{"compound": "SrRuO3", "space_group": "I4/mcm", "system": "+3.6% uniaxial strain along [100]", "method": "MACE-MPA-0 (machine-learned potential)", "atomic volume [A^3/atom]": 12.7, "observed": "unstrained SrRuO3 (Pnma): volume = 12.08 Å³/atom (diffraction)"}